Simulation summary

HSE06+D3 run on cubic barium zirconate finished: elastic constant C33 = 346 GPa, elastic constant C44 = 95.1 GPa, elastic constant C66 = 95.1 GPa
r2SCAN+D4 run on zinc-blende ZnS in F-43m finished: cell volume per atom = 19 Å^3/atom [expt.: volume = 20.51 Å³/atom (diffraction)]
r2SCAN+rVV10 run on C14 ScFe2 in P63/mmc finished: Sc spin moment = 0.72 μB, Fe spin moment = 2.46 μB
HSEsol run on hexagonal lanthanum oxide finished: cell volume per atom = 16 Å^3/atom [expt.: La2O3 (Ia-3): volume = 18.62 Å³/atom (diffraction)]
r²SCAN run on chalcopyrite-type zinc tin antimonide finished: a = 6.311 Å, unit-cell parameter c = 12.667 Å [expt.: a = 6.273, c = 12.546 Å (chalcopyrite, 298 K)]
rev-vdW-DF2 run on V3BiPb3O12 in Cc, monoclinic finished: a = 10.812 Å, unit-cell parameter b = 15.286 Å, unit-cell parameter c = 9.358 Å, β = 125.29 degrees
mBJ run on InTlP2Se6 in P-1, triclinic, on the r2SCAN+rVV10 structure finished: computed band gap Eg = 2.0 eV
G₀W₀@r2SCAN run on chalcopyrite CdGeAs2 in I-42d, on the r2SCAN+rVV10 structure finished: computed smallest valence-to-conduction band separation at the same k-point = 0.43 eV [expt.: band gap = 0.53 eV]
r²SCAN run on 3R-silver indium oxide finished: cohesive energy (Ec) = 3.98 eV/atom
OFR2 run on CrSi in P213 finished: cell volume per atom = 12 Å^3/atom [expt.: volume = 12.33 Å³/atom (diffraction)]
BLYP run on beta-iron selenide in P4/nmm, tetragonal (remark: it relaxed far from the starting structure) finished: a = 3.859 Å, unit-cell parameter c = 12.250 Å [expt.: a = 3.765 Å (bulk, in-plane)]
GGA-PBEsol run on Ag3PO4 in P-43n finished: cell volume per atom = 13 Å^3/atom [expt.: volume = 13.68 Å³/atom (diffraction)]
GLLB-SC run on spinel germanium nitride, on the r2SCAN structure finished: computed band gap Eg = 3.6 eV
r2SCAN+rVV10 run on akimotoite (MgSiO3) in R-3 finished: cell volume per atom = 9 Å^3/atom [expt.: volume = 8.75 Å³/atom (diffraction)]
LAK run on Al3Pd2Sm in P6/mmm, hexagonal finished: cell volume per atom = 18 Å^3/atom [expt.: volume = 17.76 Å³/atom (diffraction)]
LDA run on tetragonal Heusler SnFeRh2 finished: net magnetization = 0.9 μB/atom [expt.: saturation moment per atom = 0.925 μB]
r2SCAN0 run on A15 trivanadium silicide in Pm-3n, cubic finished: a = 4.646 Å [expt.: a = 4.71 Å]
LAK run on tetragonal PbTiO3 in P4mm finished: a = 3.850 Å, unit-cell parameter c = 4.748 Å [expt.: a = 3.899, c = 4.153 Å (tetragonal perovskite)]
G₀W₀@PBE run on ZnSb2O6 (zinc antimonate) in P42/mnm, tetragonal, on the r2SCAN structure finished: computed band gap Eg = 2.9 eV [expt.: band gap = 3.35 eV (powder, UV-vis diffuse reflectance)]
B3LYP run on L12 Rh3Ta finished: cell volume per atom = 15 Å^3/atom [expt.: volume = 14.38 Å³/atom (diffraction)]
r2SCANh run on 1:2 ordered perovskite barium magnesium niobate finished: computed band gap Eg = 4.2 eV
r2SCAN+D3 run on half-Heusler CoZrSb in F-43m, cubic finished: G_iso = 89.6 GPa, E_iso = 225 GPa, isotropic Poisson ratio ν = 0.253, elastic constant C11 = 305 GPa, elastic constant C12 = 74.6 GPa, elastic constant C13 = 74.6 GPa [expt.: Young's modulus = 207 GPa (half-Heusler, polycrystal, spark plasma sintered, PEM)]
G₀W₀@r2SCAN run on zircon-type ZrSiO4, on the r2SCAN structure finished: computed smallest valence-to-conduction band separation at the same k-point = 7.59 eV
GGA-PBE run on CaO (calcium oxide) finished: static εr = 17 [expt.: static permittivity = 12 (NaCl type)]